Computed values

r2SCAN+rVV10 run on Pb4HfS6 (R-3c) finished: density = 7.36 g/cm³, energy above competing phases = 84 meV/atom, cohesive energy = 4.32 eV/atom
r2SCAN+rVV10 run on triclinic CsInSb3As (No. 1) finished: formation energy = -0.31 eV/atom
r²SCAN run on tetragonal W2Mn (No. 139) finished: shear modulus = 80 GPa, Young's modulus = 211 GPa
r2SCAN+rVV10 run on AcPtPb (P-6m2) finished: density = 12.71 g/cm³, energy above competing phases = 77 meV/atom, cohesive energy = 5.24 eV/atom, states at Fermi level = 0.40 per eV per atom
r²SCAN run on triclinic yttrium tungstate (Y2W3O12) (No. 2) finished: formation energy = -2.85 eV/atom [experiment: Y2W3O12 (Pbcn): formation enthalpy -4740 kJ/mol, or -2.89 eV/atom]
r²SCAN run on tetragonal Hf2Ir5InB2 (No. 127) finished: bulk modulus = 261 GPa
r2SCAN+rVV10 run on rhombohedral ordered Mg0.5Cd0.5S(11-20) surface (No. 160) finished: ionization potential = 6.43 eV
HSE06 run on Cu2HfSe3 (C2/m) finished: calculated band gap = 1.20 eV
r²SCAN run on Zn6Mn5Ge3N14 (R3) finished: magnetic moment = 0.61 μB/atom
r2SCAN+D4 run on rhombohedral GaGeSe (No. 166) finished: density = 5.07 g/cm³, energy above competing phases = 8 meV/atom
r²SCAN run on InGa3N4 (P-4m2) finished: calculated least direct gap = 1.23 eV [experiment: InGa3N4 (alloy, P63mc): band gap 2.55 eV (film, 105 nm, 295 K, optical transmission)]
r²SCAN run on monoclinic HfZr2Ta2O11 (No. 5), temperature: 300 finished: lattice thermal conductivity along c at 300 K by the Boltzmann equation in r2SCAN = 2.20 W/(m K)
PBEsol run on rock salt tin monophosphide (No. 225) finished: magnetic moment = 0.00 μB/atom
r2SCAN+rVV10 run on orthorhombic dipotassium ditelluride (K2Te2) (No. 55) finished: formation energy = -0.99 eV/atom
HSE06 run on CuCdSnGeSiAs5 (P1) finished: calculated band gap = 0.65 eV
r²SCAN run on Nb6GaGe (Pm-3) finished: density = 8.49 g/cm³, energy above competing phases = 51 meV/atom, cohesive energy = 5.95 eV/atom, states at Fermi level = 1.47 per eV per atom